Simulation summary

Formula & Symmetry & Case & Theory & Remark & Result & measured \\
\hline
HfZr$_2$GeO$_8$ & P2/m, monoclinic & - & PBEsol & - & lowest optical phonon frequency at Γ (imaginary shown as negative) 93.01 cm-1 & - \\
KNaNb2O6 & Pm & - & PBEsol & - & lowest optical phonon frequency at Γ (imaginary shown as negative) 19.93 cm-1; mean high-frequency relative permittivity 5.465; orientationally averaged refractive index in the long-wavelength limit 2.338 & KNaNb2O6 (alloy, Amm2): electronic permittivity = 4.8 (99% dense, 295 K, oscillator fit to infrared reflectivity and THz spectra); Na0.5K0.5NbO3 (alloy, Amm2): refractive index = 2.23 (film, at 670 nm, along c, 298 K, approximate value, waveguide refractometry) \\
PtZn2In & I-4m2 & - & PBEsol & - & lowest optical phonon frequency at Γ (imaginary shown as negative) 98.20 cm-1; phonon-limited basal-plane resistivity at 300 K 7.674 μΩ-cm; ρ$_{ph}$(300 K) along c 15.28 μΩ-cm; electron-phonon coupling constant λ 0.271; mean free path of electrons at 300 K 17.31 nm & - \\
In$_4$Al$_3$As$_2$P$_5$ & R3m, rhombohedral & - & PET-OMat-S (machine-learned potential) & - & lowest optical phonon frequency at Γ (imaginary shown as negative) 31.26 cm-1 & - \\
Bi2OS2 & P4/nmm & +3% biaxial strain in the (001) plane & PET-MAD-S 1.6+D3(BJ) (machine-learned potential) & - & lowest optical phonon frequency at Γ (imaginary shown as negative) -64.11 cm-1 & - \\
BaIrF$_6$ & R-3m, rhombohedral & - & r2SCAN & doubtful: the cells may be in different spin or electronic states, so their differences needn't come from the stated change & lowest optical phonon frequency at Γ (imaginary shown as negative) -911.5 cm-1 & - \\
TiTaRu$_2$ & Cmcm, orthorhombic & - & PBEsol & - & lowest optical phonon frequency at Γ (imaginary shown as negative) 103.6 cm-1; electron-phonon coupling constant λ 0.840; mean free path of electrons at 300 K 3.795 nm & - \\
LaNiAs & I4$_1$md, tetragonal & with the lattice vectors of LaPtAs & SevenNet-0 (machine-learned potential) & - & lowest optical phonon frequency at Γ (imaginary shown as negative) 47.81 cm-1 & - \\